First-principles data

When the TiGeSi (1 1 0) surface in F222, orthorhombic (6.3 Å film) is calculated with optB86b-vdW, the vacuum work function is 4.79 eV.
When the (111) surface of NaTl-type LiZn in Fd-3m (7.0 Å film) is calculated with PET-OMat-S (machine-learned potential), the surface formation energy is 0.77 J m⁻².
When neutral antisite palladium on the platinum sublattice in PtPdSi2 in Pmn2_1, orthorhombic (32-atom cell, from the pure elements) is calculated with GGA-PBE, the formation energy E_f is 0.28 eV.
We ran PET-OMat-S (machine-learned potential) on the baddeleyite-type TaNO (0 0 1) surface (7.7 Å film) and found that its surface formation energy is 1.68 J m⁻².
We ran LAK on C substituting for H in fluorite-type NbH2 in Fm-3m (1 in 16) (remark: doubtful: it includes the strain energy of another functional's geometry) and found that its energy of substitution is 1.55 eV.
As measured, unstrained HfSe2 (CdI2 type, P-3m1) has a = 3.741 Å. We ran PBE+D3(BJ) on HfSe2 in P-3m1 (under -1% of biaxial strain in the (0001) plane) and found that its a is 3.678 angstrom and its length of lattice vector c is 6.157 angstrom.
We ran rVV10 on a sheet of In2SeS in R3m (4 layers) (remark: doubtful) and found that its E_vac − E_CBM is 5.41 eV.
We ran GGA-PBEsol on beta-Mg2P2O7 in C2/m and found that its ΔEf is -2.63 eV atom⁻¹.
In experiments on BiFeO3 (R3c), the ordered moment is 4.11 μB (rhombohedrally distorted perovskite, single crystal, for Fe). When rhombohedral bismuth ferrite in R3c, rhombohedral is calculated with HSEsol (remark: not the ground state), the largest atomic spin magnetic moment is 4.236 μB.
When the (100) surface of YTaO4 in I-4m2 (8.0 Å film) is calculated with GGA-PBEsol, the E_vac − E_CBM is 3.08 eV.
We ran GGA-PBEsol on a neutral oxygen interstitial in Ge5SiN8 in I-4, tetragonal (28-atom cell) and found that its calculated largest gap near EF is 1.825 eV and its calculated energy gap between occupied and unoccupied states is 1.825 eV.
Experiment gives SnO (P4/nmm) a volume of 18.13 Å³/atom (296 K, diffraction). We ran PBE+D3(BJ) on SnO (tin monoxide) in Pmn2_1, orthorhombic and found that its mean atomic volume is 18.7 Å³ per atom.
When a neutral vacant titanium site in TiSiC2 in R3m, rhombohedral (28-atom cell) is calculated with GGA-PBEsol, the avg. 1NN radial relaxation around the defect (+ outward, − inward) is 0.031 angstrom and the largest atomic shift in the host crystal is 0.205 angstrom.
We ran GGA-PBE on a (10-10) film of PtCuSn2 (about 11 Å thick, with Si for the outermost Sn) and found that its density of states N(E) averaged over approximately EF ± 0.2 eV is 0.447 states/eV per atom.
We ran PET-OMat-S (machine-learned potential) on Ca3Ag2AuPSb2 in Pm, monoclinic and found that its GH is 26.67 GPa, its VRH-averaged elastic modulus E is 68.84 GPa, its maximum zone-centre phonon frequency ω_max of the modelled cell is 223.0 cm-1 and its mixing energy relative to Ca3Ag3PSb2 and Ca3Au3PSb2 in the P-6 structure is 3.150 meV atom⁻¹.
We ran Tersoff (force field) on the wurtzite zinc oxide (10-10) surface (5.6 Å film) and found that its surface formation energy is 0.59 J m⁻².
We ran PBE+D3(BJ) on a two-dimensional structure of HfSSe in P3m1, trigonal (3 layers) and found that its energy of cleavage is 0.44 J m⁻².
We ran MACE-MPA-0 (machine-learned potential) on InGa3AlBP6 in P1, triclinic and found that its GH is 39.70 GPa, its VRH-averaged elastic modulus E is 101.9 GPa, its maximum zone-centre phonon frequency ω_max of the modelled cell is 463.5 cm-1, its mixing energy relative to InGa3Al2P6 and InGa3B2P6 in the C2 structure is 24.55 meV atom⁻¹, its ν (Hill average) is 0.284 and its empirically predicted hardness HV is 5.994 GPa.
We ran PW91 on the (010) surface of BaPb in Cmcm (12.9 Å film) and found that its density of states N(E) averaged over approximately EF ± 0.2 eV is 0.376 states/eV per atom.
We ran vdW-DF-cx on a sheet of ZrTiSeS5 in Pm (1 layer) (remark: doubtful) and found that its E_vac − E_CBM is 5.26 eV.
We ran PBE+D2 on a two-dimensional structure of VAsBr in P3m1, trigonal (1 layer) (remark: doubtful: it includes the strain energy of another functional's geometry) and found that its ΔEf is -0.28 eV atom⁻¹.
We ran GGA-PBEsol on a neutral vacant antimony site in CuAl2-type chromium diantimonide (24-atom cell) and found that its avg. 1NN radial relaxation around the defect (+ outward, − inward) is -0.028 angstrom and its largest atomic shift in the host crystal is 0.171 angstrom.
We ran DFT-LDA on a sheet of CuSn3O4 in Pmm2 (3 layers) and found that its density of states N(E) averaged over approximately EF ± 0.2 eV is 0.217 states/eV per atom.
We ran PBE0@PBE on the zinc-blende SiGe (1 1 0) surface in F-43m, cubic (5.9 Å film, hydrogen-capped) and found that its VBM depth below vacuum is 5.40 eV.
When SnSi in P1, triclinic is calculated with MACE-MPA-0 (machine-learned potential) (remark: doubtful), the ΔEf is 0.23 eV atom⁻¹.
When the (001) surface of Sc2AlN3 in Cmcm (8.7 Å film) is calculated with PET-OMat-S (machine-learned potential), the surface formation energy is 1.01 J m⁻².
In experiments on GeSe (orthorhombic (GeS-type, Pnma)), the ionisation energy is 5.47 eV (photoemission). When a sheet of alpha-GeSe in Pnma (1 layer) is calculated with PBE0@PBE, the VBM depth below vacuum is 5.11 eV.
When the tetragonal silver gallium sulfide (1 1 0) surface (4.0 Å film) is calculated with GGA-PBEsol, the E_vac − E_CBM is 3.78 eV.
When a neutral Te interstitial in LaSbTe in P4/nmm (24-atom cell, from the pure elements) is calculated with PET-OMat-S (machine-learned potential), the formation energy E_f is 3.77 eV.
We ran AM05 on a (100) surface slab of TaZrN (about 8 Å thick) and found that its vacuum work function is 3.31 eV.
When a neutral vacant oxygen site (6-fold site) in Sr2RuNbO6 in I4/m, tetragonal (30-atom cell) is calculated with GGA-PBEsol, the density of states N(E) averaged over approximately EF ± 0.4 eV is 0.318 states/eV per atom, the degree of spin polarisation around EF is -56.14 %, the net magnetic moment of the simulation cell (spin only) is 2.969 μB and the largest atomic spin magnetic moment is 1.088 μB.
We ran GGA-PBEsol on a neutral vacant rhodium site in L12 TiRh3 (32-atom cell) and found that its density of states N(E) averaged over approximately EF ± 0.4 eV is 0.912 states/eV per atom.